Li<sub>2</sub>O (space group P4<sub>2</sub>/mnm, tetragonal) / AFQMC / atomisation energy per atom: 3.960 eV per atom; vs measured: Li2O (Fm-3m): cohesive energy = 4.01 eV per atom (heats of formation)
SnAg<sub>2</sub>MgS<sub>4</sub> (space group P-42m, tetragonal), -2% isotropic strain within the (001) plane / PET-OMat-S (machine-learned potential) / cell volume per atom: 24.0 A^3/atom
AlZr<sub>2</sub> (space group I4/mcm, tetragonal), cell parameters taken from Zr<sub>2</sub>Si / HISS / lowest Γ-point phonon frequency excluding acoustic modes (imaginary reported as negative): 136.0 cm⁻¹
Ga<sub>4</sub>P<sub>2</sub>AsSb (space group P3m1, trigonal), +2% strain along [1-100], no Poisson relaxation / PBEsol / calculated energy gap: 0.00 eV
MgGe<sub>2</sub> (space group R-3m, rhombohedral) / LDA / cell volume per atom: 20.4 A^3/atom
Ge<sub>3</sub>Si (space group P-4m2, tetragonal), external pressure of 2 GPa / PBEsol / volumetric change: -2.456 %
HgCs<sub>2</sub>SiSe<sub>4</sub> (space group I-42m, tetragonal) / BLYP / lowest Γ-point phonon frequency excluding acoustic modes (imaginary reported as negative): 23.45 cm⁻¹
Al<sub>3</sub>NP<sub>2</sub> (space group Imm2, orthorhombic) / r2SCAN (remark: without LO-TO splitting) / highest optical phonon frequency at Γ: 669 cm⁻¹
Co<sub>4</sub>MoTa (space group F-43m, cubic) / r2SCAN (remark: doubtful: a missing or small moment may come from starting with too little spin, or none) / density: 11.80 g/cm^3 / average distance from each atom to its closest neighbor: 2.467 angstrom / a-axis lattice constant: 6.608 angstrom / Ta-site bond length averaged over the 16 nearest neighbours: 2.770 angstrom
NaGeNO (space group Pmmn, orthorhombic) / MACE-MPA-0 (machine-learned potential) / compression modulus: 96 GPa
TiWPtAl3 (space group Amm2) / r2SCAN / density of electronic states g(E) within roughly 0.2 eV on either side of the Fermi level: 0.333 states/eV per atom / isotropically averaged Drude plasma energy: 2.937 eV / ρ × λ (directional average): 25.50 10⁻¹⁶ Ω m²
AuCs<sub>3</sub>I<sub>2</sub> (space group I4/mmm, tetragonal) / PET-MAD-S 1.6+D3(BJ) (machine-learned potential) / modulus of rigidity (Hill average): 5.09 GPa / Hill-averaged Young's modulus: 13.07 GPa / second-order elastic constant C<sub>11</sub>: 17.04 GPa / second-order elastic constant C<sub>12</sub>: 11.74 GPa / second-order elastic constant C<sub>13</sub>: 1.17 GPa / second-order elastic constant C<sub>33</sub>: 28.24 GPa
zinc-blende InSb (space group F-43m), +1% biaxial strain in the (001) plane / PBEsol / E(ε) − E(0): 1.122 meV/atom / mean in-plane stress σ<sub>∥</sub> (positive = tensile): 0.540 GPa
WS3 (space group P4/ncc) / rev-vdW-DF2 / cell volume per atom: 24.4 A^3/atom
PbCaSe<sub>2</sub> (space group P4/mmm, tetragonal) / HSE06 / calculated E<sub>g</sub>^dir: 1.104 eV
BN (space group P-6m2, hexagonal) / r2SCAN+rVV10 (remark: doubtful) / unit-cell edge length c: 6.507 angstrom; vs measured: a = 2.504, c = 6.674 Å (α-BN, graphite type)
Ge<sub>2</sub>SSe<sub>3</sub> (space group Cm, monoclinic), -1.2% isotropic strain within the (001) plane / HSE06+D3(BJ) (remark: without LO-TO splitting) / highest optical phonon frequency at Γ: 428 cm⁻¹
MgGaTlSe2Te2 (space group C2) / HISS / calculated energy gap: 1.35 eV
TaZrN (space group P4/nmm) / r2SCAN / calculated energy gap: 0.00 eV
Pd<sub>2</sub>LuBaP<sub>2</sub> (space group P-3m1, trigonal) / r2SCAN / bulk resistivity at room temperature: 21.5 μΩ·cm
MoZnO<sub>4</sub> (space group P2<sub>1</sub>/c, monoclinic) / r2SCAN+D3(BJ) (remark: doubtful: it includes the strain energy of another functional's geometry) / enthalpy of formation: -1.89 eV per atom; vs measured: MoZnO4 (P-1): formation enthalpy = -1139.7 kJ/mol
β-Ti3Au (space group Pm-3n) / PET-OMAD-S (machine-learned potential) / enthalpy of formation: -0.41 eV per atom
GaIn<sub>2</sub>Na<sub>3</sub>O<sub>6</sub> (space group P-31m, trigonal), ε_[0001] = -2%, uniaxial / r2SCAN+rVV10+SOC / cell volume per atom: 11.6 A^3/atom
MoTa<sub>3</sub> (space group P2/m, monoclinic) / EAM (force field) / cell volume per atom: 17.3 A^3/atom
Ba2SrRuSe6 (space group R-3) / HSE06 / calculated energy gap: 0.00 eV
HgMg<sub>3</sub>Te<sub>4</sub> (space group P-43m, cubic), external pressure of 6 GPa / PET-OMat-S (machine-learned potential) / cell volume per atom: 30.7 A^3/atom
Heusler GaCo<sub>2</sub>Hf / PBEsol / magnetic moment: 0.25 μB per atom; vs measured: saturation moment per atom = 0.15 μB
ZnAu<sub>5</sub> (space group P2/m, monoclinic) / HSE06 / density of electronic states g(E) within roughly 0.4 eV on either side of the Fermi level: 0.235 states/eV per atom
ZnPb<sub>4</sub>S<sub>5</sub> (space group I-4m2, tetragonal) / r2SCAN / lowest Γ-point phonon frequency excluding acoustic modes (imaginary reported as negative): -64.21 cm⁻¹
Mg2PdGa3 (space group Pmm2) / r2SCAN+rVV10 / enthalpy of formation: -0.34 eV per atom
CuRuP (space group F-43m, cubic), cell parameters taken from RuPdP / PBEsol / electron-phonon coupling strength λ: 0.478 / electron mean free path (EMFP) at 300 K: 5.241 nm
Co2FeAl (space group Fm-3m), -3.6% uniaxial strain along [001] / MVS / calculated energy gap: 0.00 eV